DFT results

[GGA-PBEsol] Nb5Ti in C2/m: cell volume per atom = 17 Å^3/atom
[PET-MAD-S 1.6 (machine-learned potential)] In2Al2NSb3 in P3m1: cell volume per atom = 27 Å^3/atom
[vdW-DF3-opt1] CaMgPCl in R-3m: cell volume per atom = 23 Å^3/atom
[CHGNet 0.3.0 (machine-learned potential)] MgIn2SnAs4 in I-42m, +1% biaxial strain in the (001) plane: cell volume per atom = 29 Å^3/atom
[r2SCAN meta-GGA] Mn in Pm-3n: cell volume per atom = 10 Å^3/atom [lab value: Mn (I-43m): volume = 12.20 Å³/atom (diffraction)]
[HSE06 hybrid DFT] CaCd5P4 in P-3m1: cell volume per atom = 22 Å^3/atom
[PET-MAD-S 1.6 (machine-learned potential)] SrLiSF in P4/nmm: cell volume per atom = 18 Å^3/atom
[GGA-PBEsol] TaAs2 in P-1: cell volume per atom = 18 Å^3/atom
[OFR2] Ca2AuMg in P4/mmm: cell volume per atom = 26 Å^3/atom
[r2SCAN meta-GGA] K2CaZrS4 in P2/m: cell volume per atom = 25 Å^3/atom
[GGA-PBEsol] Na4CuI5 in Immm: cell volume per atom = 30 Å^3/atom
[SevenNet-0 (machine-learned potential)] Fe4HfSi3 in P4/mmm: cell volume per atom = 12 Å^3/atom
[GFN1-xTB (tight binding)] Pb6CdSTe6 in R3m: cell volume per atom = 29 Å^3/atom
[GGA-PBEsol] GeBiF5 in C2/c: cell volume per atom = 19 Å^3/atom
[HSE06 hybrid DFT] Pb2Cd3STe4 in R3m: cell volume per atom = 38 Å^3/atom
[r2SCAN meta-GGA] InGa5P3Sb3 in P3m1: cell volume per atom = 25 Å^3/atom
[DFT-LDA] TlGa3Al2P6 in P3m1: cell volume per atom = 21 Å^3/atom
[PET-MAD-S 1.6 (machine-learned potential)] L12 TaCo3 in Pm-3m: cell volume per atom = 12 Å^3/atom [lab value: volume = 12.36 Å³/atom (diffraction)]
[HSE06 hybrid DFT] Hf3Zn2In in P4/mmm: cell volume per atom = 19 Å^3/atom
[GGA-PBEsol] monoclinic InNbO4: cell volume per atom = 12 Å^3/atom [lab value: volume = 11.96 Å³/atom (diffraction)]
[r²SCAN+SOC] BaAuSi in P63/mmc: cell volume per atom = 27 Å^3/atom
[GGA-PBEsol] KNa2LaI6 in R3: cell volume per atom = 42 Å^3/atom
[rVV10] Cl3F in Cmc21, P = 6 GPa: cell volume per atom = 18 Å^3/atom
[GGA-PBEsol] ordered InP0.2As0.2Sb0.6 in Imm2, P = 1 GPa: cell volume per atom = 31 Å^3/atom
[MACE-MPA-0 (machine-learned potential)] B1 ZnO: cell volume per atom = 10 Å^3/atom [lab value: ZnO (P63mc): volume = 11.90 Å³/atom (293 K, diffraction)]
[MS-PBEl] chalcopyrite CuGaS2, -0.75% equibiaxial strain in (001): cell volume per atom = 19 Å^3/atom [lab value: unstrained CuGaS2 (I-42d): volume = 18.72 Å³/atom (diffraction)]
[r²SCAN+SOC] Mg6IrRh2Cu3 in C2/m, P = 6 GPa: cell volume per atom = 14 Å^3/atom
[r2SCAN meta-GGA] Ca3SSe2 in P-3m1, P = 0.5 GPa: cell volume per atom = 25 Å^3/atom
[PET-OMAD-S (machine-learned potential)] ordered Mg0.5Cd2.5Zn2Sn in I4/mmm: cell volume per atom = 20 Å^3/atom
[BEEF-vdW] SrAu2AgGe in Imm2: cell volume per atom = 24 Å^3/atom
[GGA-PBEsol] NbCuZn in Cmcm: cell volume per atom = 14 Å^3/atom
[optPBE-vdW] HfNbSe4 in P2/m: cell volume per atom = 24 Å^3/atom